First-principles data

InTaN2O in C2/m, No. 12, under 12 GPa / PBE / computed smallest direct gap: 0.700 eV
GaAlNP in Cm, -0.8% biaxial strain in the (001) plane / SCAN / computed smallest direct gap: 0.398 eV
barium titanium zirconium oxide (Ba2TiZrO6) in P4/mmm, No. 123 / AM05 / computed smallest direct gap: 2.338 eV
theta-Al2O3, biaxially strained by +1% in the (001) plane / HSE06@PBE / computed smallest direct gap: 6.383 eV; vs experimental value: unstrained Al2O3 (α, R-3c): band gap = 8.7 eV (single crystal)
TlSe-type TlInS2 in I4/mcm / MS2 / computed smallest direct gap: 0.965 eV; vs experimental value: TlInS2 (layered, C2/c): smallest direct gap = 2.58 eV (10 K, absorption and reflection spectroscopy)
CsP4F13 in I-4, No. 82 / PBE / computed smallest direct gap: 4.770 eV
PbGeSi14 in P-42m, No. 111 / HSE06 / computed smallest direct gap: 0.535 eV
GeSi7 in P-43m, -2% uniaxial strain along [111] / HSE06@PBE / computed smallest direct gap: 0.761 eV